At the RPBE level, AgInBi2 (#71) (remark: doubtful: it includes the strain energy of another functional's geometry) shows an E_form of 0.1 eV per atom.
At the PET-MAD-S 1.6+D3(BJ) (machine-learned potential) level, CsAu3AsCl (#156) (remark: doubtful: it relaxed to a cell whose proportions differ from the given one's by over 8%) shows a bulk modulus B_0 of 21 GPa.
At the PBE level, BeCdSi2P4 (#82) (at 12 GPa) shows a lowest zone-center optical phonon frequency (negative if imaginary) of 85.43 cm^-1.
At the PET-OMat-S (machine-learned potential) level, PdPtF6 (#148) shows a volume of 14 Å³ per atom. When PdPtF6 (R-3) is measured, the volume is 13.11 Å³/atom (diffraction).